{"compound": "Fe₂Co₃Pt₃ intermetallic", "space_group": "No. 47", "method": "EAM (force field)", "compression modulus [GPa]": 200}
{"compound": "TaS4", "space_group": "P4/mcc", "method": "DFT (PBEsol)", "compression modulus [GPa]": 76}
{"compound": "Ba₂TaTiO₆ (barium tantalum titanium oxide)", "space_group": "No. 225", "method": "SevenNet-l3i5 (machine-learned potential)", "compression modulus [GPa]": 144}
{"compound": "TaTiAl₂ intermetallic", "space_group": "No. 139", "method": "PET-OMat-S (machine-learned potential)", "compression modulus [GPa]": 137}
{"compound": "ordered In₀.₁₂₅Ga₀.₈₇₅Se₀.₈₇₅S₀.₁₂₅", "space_group": "No. 156", "method": "PET-OMAD-S+D3(BJ) (machine-learned potential)", "compression modulus [GPa]": 38}
{"compound": "NaIn₃ intermetallic", "space_group": "No. 221", "method": "AM05", "compression modulus [GPa]": 31}
{"compound": "In₂GaAuSb₄ (indium gallium gold antimonide)", "space_group": "No. 160", "method": "PET-OMat-S (machine-learned potential)", "compression modulus [GPa]": 41}
{"compound": "V₂Ir₃Cu₃ intermetallic", "space_group": "No. 115", "method": "PET-OMat-S (machine-learned potential)", "compression modulus [GPa]": 217}
{"compound": "ZrMoSi₂ (zirconium molybdenum silicide)", "space_group": "No. 25", "method": "DFT (LDA)", "compression modulus [GPa]": 165}
{"compound": "VNb intermetallic", "space_group": "No. 11", "expt.": "VNb (alloy, Im-3m): bulk modulus 153.8 GPa (from elastic constants measured by in-situ neutron diffraction)", "method": "vdW-DF", "compression modulus [GPa]": 163}
{"compound": "CaFe₂ZrO₆ (calcium iron zirconium oxide)", "space_group": "No. 146", "method": "CHGNet 0.3.0 (machine-learned potential)", "remark": "doubtful: it relaxed to a cell whose proportions differ from the given one's by over 8%", "compression modulus [GPa]": 122}
{"compound": "MgZn5O6", "space_group": "R3", "method": "MACE-MPA-0 (machine-learned potential)", "compression modulus [GPa]": 129}
{"compound": "ordered Hg₀.₁₂₅Cd₀.₈₇₅S₀.₇₅Se₀.₂₅", "space_group": "No. 8", "method": "SevenNet-l3i5+D3(BJ) (machine-learned potential)", "compression modulus [GPa]": 56}
{"compound": "ordered Mg₀.₂Zn₀.₈O", "space_group": "No. 119", "method": "rigid-ion Morse (force field)", "compression modulus [GPa]": 145}
{"compound": "PtAg2Cu3", "space_group": "P4mm", "method": "PET-OMat-S (machine-learned potential)", "compression modulus [GPa]": 130}
{"compound": "CuInOS", "space_group": "Pmm2", "method": "MACE-MPA-0 (machine-learned potential)", "compression modulus [GPa]": 64}